Computed values

We ran r²SCAN on SiC (P3m1) (+1.5% biaxial strain in the (11-20) plane) and found that its average volume per atom is 10.6 Å3/atom. In experiments on unstrained SiC (R3m), the volume is 10.35 Å³/atom (diffraction).